In the lab, InP (P63mc) shows a band gap of 1.42 eV (nanostructure, 300 K, photoluminescence). According to GW (G0W0@PBEsol), wurtzite indium phosphide in #186 (uniaxial strain ∥ [1-100]: -1.6%) has a theoretical minimum vertical band gap of 1.162 eV.
At the GW (G0W0@PBE) level, HfZrO$_{4}$ (HZO) in #7 shows a theoretical minimum vertical band gap of 5.797 eV.
According to DFT-HSE06, TiSiO$_{4}$ (titanium orthosilicate) in #65 has a theoretical minimum vertical band gap of 2.648 eV.
Experimentally, Al2O3 (hR10, R-3c) has a band gap of 8.7 eV (ceramic, >99% purity). According to HSE06@PBE, Al$_{2}$O$_{3}$ (aluminum oxide) in #148 has a theoretical minimum vertical band gap of 7.728 eV.
At the HSE06@PBE level, IPSn in #8 shows a theoretical minimum vertical band gap of 1.076 eV.
As measured, InTe (tetragonal TlSe-type, I4/mcm) has a band gap of 0.4 eV (77 K, scanning tunnelling spectroscopy). At the DFT-PBEsol level, InTe (indium monotelluride) in #160 shows a theoretical minimum vertical band gap of 0.163 eV.
According to LAK, a sheet of In$_{2}$SSe (biaxially strained in plane by +1%) has a theoretical minimum vertical band gap of 2.144 eV.
According to HSE06@PBE, GeO$_{8}$Si$_{3}$ in #81 ((001) biaxial strain, ε = +2.4%) has a theoretical minimum vertical band gap of 7.026 eV.
At the rev-vdW-DF2 level, Hf$_{2}$I$_{3}$P$_{3}$ in #6 shows a theoretical minimum vertical band gap of 0.451 eV.
At the GW (G0W0@LDA) level, Sr2H2ClBr in P4mm (at 16 GPa) shows a theoretical minimum vertical band gap of 4.678 eV.
At the HSE06@PBE level, InAl2P3 in P3m1 shows a theoretical minimum vertical band gap of 2.534 eV.
At the PBE0 level, PBr$_{3}$ (phosphorus tribromide) in #173 ((0001)-plane biaxial strain: +1%, cell clamped out of plane) shows a theoretical minimum vertical band gap of 4.807 eV.
At the B3PW91 level, CdS$_{2}$Zn in #156 shows a theoretical minimum vertical band gap of 2.682 eV.
According to GFN1-xTB (tight binding), a sheet of BAs (boron arsenide) has a theoretical minimum vertical band gap of 0.474 eV.
According to DFT-r2SCAN, O$_{6}$PbSnZr$_{2}$ in #123 has a theoretical minimum vertical band gap of 2.416 eV.
At the HSE06@PBE level, C$_{2}$SiSn in #156 shows a theoretical minimum vertical band gap of 3.295 eV.